compound, space group, case, measured, method, result
Se2 Sn1 Sr1, R3̄m, -, -, RPA@r2SCAN, ΔHf -1.34 eV/atom
α-Ti, P63/mmc, -2.4% uniaxial strain along [1-100], unstrained Ti (P63/mmc): plasma energy 2.52 eV (Drude fit by eye to infrared optical constants), PBEsol, density of states within about 0.2 eV of the Fermi energy 1.149 states/eV per atom; average Fermi velocity 2.673 10⁵ m/s; intraband plasma frequency ωp (isotropic average) 3.945 eV; directionally averaged resistivity–mean free path product 11.03 10⁻¹⁶ Ω m²; E(ε) − E(0) 4.658 meV/atom; uniaxial stress (tension positive) -3.260 GPa